{"compound": "zinc-blende SnC", "method": "HSE06@PBE", "calculated min. direct gap [eV]": 1.546}
{"compound": "LaCaBi", "space_group": "I4/mmm", "system": "constrained to the SrCaBi lattice", "method": "DFT (PBEsol)", "DOS within ~0.2 eV of E_F [states/eV per atom]": 0.903}
{"compound": "CdZnSeTe", "space_group": "R3m", "system": "uniaxially strained by +1.5% along [1-100], zero transverse strain", "method": "DFT (PBEsol)", "frequency of the lowest Γ-point optical mode (negative values denote imaginary frequencies) [cm⁻¹]": 38.46}
{"compound": "CdI2", "system": "two-dimensional crystal", "method": "PBE0@PBE", "calculated electronic band gap [eV]": 4.16}
{"compound": "Zn2SSe", "space_group": "Cm", "method": "DFT (PBEsol)", "minimum first-shell coordination distance d_min of Zn [Å]": 2.319, "d_max from Zn to its first coordination shell [Å]": 2.441}
{"compound": "HfZr2SiO8", "space_group": "Amm2", "method": "PW91", "remark": "doubtful", "hole conductivity effective mass (directional harmonic mean) [m₀]": 2.622}
{"compound": "InGaSeTe", "space_group": "P-6m2", "method": "r²SCAN+D4", "remark": "doubtful: it includes the strain energy of another functional's geometry", "heat of formation [eV per atom]": -0.54}
{"compound": "cubic perovskite CaVO3", "method": "DFT (PBE)", "remark": "doubtful", "largest on-site spin moment [Bohr magnetons]": 0.308}
{"compound": "MoReS6", "space_group": "P4/m", "system": "at 4 GPa", "method": "DFT (PBEsol)", "lattice parameter a [Å]": 5.893, "lattice constant c [Å]": 4.521, "ρ [g/cm³]": 5.019, "mean distance to the closest neighbouring atom [Å]": 2.172, "minimum first-shell coordination distance d_min of Mo [Å]": 2.260, "d_max from Mo to its first coordination shell [Å]": 2.328}
{"compound": "GaAl5N6", "space_group": "P3m1", "method": "MACE-MPA-0 (machine-learned potential)", "heat of formation [eV per atom]": -1.30}
{"compound": "Co3CdN", "space_group": "Pm-3m", "system": "spins alternating (111) planes", "method": "DFT (PBEsol)", "calculated electronic band gap [eV]": 0.00}
{"compound": "ZrTiO4", "space_group": "P-4m2", "system": "under 2 GPa", "method": "DFT (PBE)", "volume [Å^3/atom]": 10.7}
{"compound": "TiV3O8", "space_group": "P2/m", "method": "CHGNet 0.3.0 (machine-learned potential)", "compression modulus [GPa]": 191}
{"compound": "BiVAs2Cl2", "space_group": "Pm", "method": "optB88-vdW+U", "DOS within ~0.2 eV of E_F [states/eV per atom]": 0.274, "spin polarization P close to the Fermi level [%]": -12.99, "largest on-site spin moment [Bohr magnetons]": 2.478}
{"compound": "NiAs-type NiBi", "method": "DFT-LDA", "DOS within ~0.2 eV of E_F [states/eV per atom]": 0.652}
{"compound": "Sc2InN3", "space_group": "P-3m1", "system": "+2% strain applied along the [0001] axis", "method": "r2SCAN meta-GGA", "mean ε_trans [%]": -0.346}
{"compound": "HfS2", "system": "sheet, +3% uniaxial strain in its plane, at right angles to a shortest lattice vector", "method": "r²SCAN+rVV10", "electron affinity χ [eV]": 5.03}
{"compound": "NbSiC2", "space_group": "P3m1", "system": "ordered P3m1 structure with 38% unlike-atom pairs", "method": "WC", "remark": "doubtful: it includes the strain energy of another functional's geometry", "ΔE relative to the P63mc configuration [meV per atom]": -30.28}
{"compound": "ThCr2Si2-type BaRu2As2", "space_group": "I4/mmm", "method": "r2SCAN meta-GGA", "DOS within ~0.2 eV of E_F [states/eV per atom]": 0.346}
{"compound": "CuGaW2O8", "space_group": "C2/c", "method": "PET-MAD-S 1.6 (machine-learned potential)", "volume [Å^3/atom]": 10.7}
{"compound": "Cu2ZnSnS4", "space_group": "I-42m", "method": "MACE-MPA-0 (machine-learned potential)", "volume [Å^3/atom]": 20.4, "measured": "Cu2ZnSnS4 (I-4): volume = 20.02 Å³/atom (293 K, diffraction)"}
{"compound": "KHgCl3", "space_group": "Pm-3m", "method": "SevenNet-l3i5 (machine-learned potential)", "longitudinal acoustic velocity (polycrystalline average) [km/s]": 3.249, "transverse wave speed c_T in a polycrystalline solid [km/s]": 1.568, "θ_D from the mean sound velocity [K]": 168.0}
{"compound": "PtRuNi2Si4", "space_group": "Pm", "system": "under biaxial strain of +0.8% in the (001) plane", "method": "DFT (PBE)", "d_max from Ni to its first coordination shell [Å]": 2.859, "ε_zz (z normal to the (001) plane) [%]": -0.694}
{"compound": "GaAlSb2", "space_group": "R3m", "method": "DFT (PBEsol)", "modulus of rigidity (Hill average) [GPa]": 29.82, "VRH Young's modulus [GPa]": 75.30, "elastic stiffness constant C11 [GPa]": 97.78, "elastic stiffness constant C12 [GPa]": 33.00, "elastic stiffness constant C13 [GPa]": 27.53}